{"formula": "calcium astatide", "sg": "P-3m1", "case": "+3% (0001) biaxial strain", "xc": "HSE06+D3", "computed band gap E_g [eV]": 3.7}
{"formula": "AsITe", "sg": "P3m1", "xc": "HSE06+D3", "computed band gap E_g [eV]": 1.5}
{"formula": "In4N3P", "sg": "Cm", "case": "+2.4% (001) biaxial strain", "xc": "PBEsol", "computed band gap E_g [eV]": 0.0}
{"formula": "bismuth nickelate", "sg": "Imma", "xc": "LDA+SOC", "computed band gap E_g [eV]": 0.0, "measured": "BiNiO3 (triclinic distorted perovskite, P-1): band gap = 1.1 eV (powder, soft X-ray emission and absorption)"}
{"formula": "C5NNb6", "sg": "P-31m", "case": "-1.5% (0001) biaxial strain", "xc": "LDA", "computed band gap E_g [eV]": 0.0}
{"formula": "Ag2Cl6Te", "sg": "R-3", "case": "+1% (11-20) biaxial strain", "xc": "r²SCAN+D3(BJ)", "computed band gap E_g [eV]": 2.7}
{"formula": "Li2MgS4Sn", "sg": "P-42m", "xc": "r²SCANh", "computed band gap E_g [eV]": 3.0}
{"formula": "Cu4S4Zr", "sg": "I-42m", "xc": "PBEsol", "computed band gap E_g [eV]": 1.7}
{"formula": "Ga2Mn3Si", "sg": "Cmmm", "case": "fixed Mn3Al2Si cell", "xc": "PBEsol", "computed band gap E_g [eV]": 0.0}
{"formula": "α-C2SiTi3", "case": "at a pressure of 6 GPa", "xc": "PBEsol", "computed band gap E_g [eV]": 0.0, "measured": "C2SiTi3 (P63/mmc) at ambient pressure: band gap = 0 eV (a metal, no gap)"}
{"formula": "zinc-blende magnesium selenide", "case": "-1.5% (001) biaxial strain", "xc": "HSE06", "computed band gap E_g [eV]": 3.6, "measured": "unstrained MgSe (zinc blende, F-43m): band gap = 4.05 eV (300 K)"}
{"formula": "Ga2Se2Te", "sg": "I41md", "case": "+1% (100) biaxial strain", "xc": "MS2", "computed band gap E_g [eV]": 2.0}
{"formula": "BaO6OsPt", "sg": "P-31c", "xc": "r²SCAN-L", "computed band gap E_g [eV]": 0.0}
{"formula": "nitrogen", "sg": "P21", "case": "at a pressure of 1 GPa", "xc": "B1WC", "computed band gap E_g [eV]": 8.6, "measured": "N2 (Pa-3): optical gap = 8.5 eV (film, 6 K, VUV absorption)"}
{"formula": "Cu2InY2", "sg": "P4/mbm", "case": "+2.4% uniaxial deformation along [110]", "xc": "optB88-vdW", "computed band gap E_g [eV]": 0.0}
{"formula": "Ca4SSb2", "sg": "I-42d", "xc": "HSE12s", "computed band gap E_g [eV]": 1.7}
{"formula": "N3Sr3V", "sg": "Cmcm", "xc": "vdW-DF2", "computed band gap E_g [eV]": 0.9}
{"formula": "Ag2Cu3PdSn6", "sg": "P3m1", "xc": "r2SCAN", "computed band gap E_g [eV]": 0.0}
{"formula": "LaMoN3", "sg": "P21/m", "xc": "LAK", "computed band gap E_g [eV]": 1.8}
{"formula": "Zr8Co6PdPt", "sg": "P2/m", "xc": "r2SCAN", "computed band gap E_g [eV]": 0.0}
{"formula": "Ag9InSn2", "sg": "P-6m2", "case": "-1.5% (0001) biaxial strain", "xc": "r2SCAN", "computed band gap E_g [eV]": 0.0}
{"formula": "BaCd2Cs2Se4", "sg": "C2/m", "case": "fixed Cs2BaCd2Te4 cell", "xc": "HSE06", "computed band gap E_g [eV]": 2.3}
{"formula": "fcc elemental silver", "case": "+1.5% (111) biaxial strain", "xc": "HSE06", "computed band gap E_g [eV]": 0.0, "measured": "unstrained Ag (Fm-3m): band gap = 0 eV (a metal, no gap)"}
{"formula": "PbZn3SSe3", "sg": "Pmm2", "case": "+1.5% uniaxial strain along [010], other dimensions held", "xc": "HSE06", "computed band gap E_g [eV]": 1.4}
{"formula": "MoF6", "sg": "Im-3m", "case": "at 6 GPa", "xc": "HSE06+D3", "computed band gap E_g [eV]": 6.2}
{"formula": "WV2MoSe8", "sg": "Cm", "xc": "r2SCAN", "computed band gap E_g [eV]": 0.0}
{"formula": "ordered Hf0.5Zr0.5STe", "case": "free-standing 2D crystal, in-plane uniaxial ε = +1%, ⊥ shortest lattice translation", "xc": "HSEsol", "computed band gap E_g [eV]": 0.0}
{"formula": "ordered CsCuCdSe1.5S0.5", "sg": "Cm", "case": "+1.5% uniaxial deformation along [100]", "xc": "HSE06", "computed band gap E_g [eV]": 2.8}
{"formula": "S2Se4Sn3", "sg": "P-3m1", "case": "ordered, space group P-3m1, 33% unlike pairs", "xc": "PBEsol+D3(BJ)", "computed band gap E_g [eV]": 0.6}
{"formula": "AlCo2Cu2Rh", "sg": "Imm2", "xc": "HSE06", "computed band gap E_g [eV]": 0.0}
{"formula": "AsAuC2Mn4", "sg": "P-6m2", "xc": "PBEsol+SOC", "computed band gap E_g [eV]": 0.0}
{"formula": "Mg4ZnSeTe4", "sg": "Cm", "case": "+1.5% biaxial strain in the (001) plane", "xc": "HSE06", "computed band gap E_g [eV]": 2.8}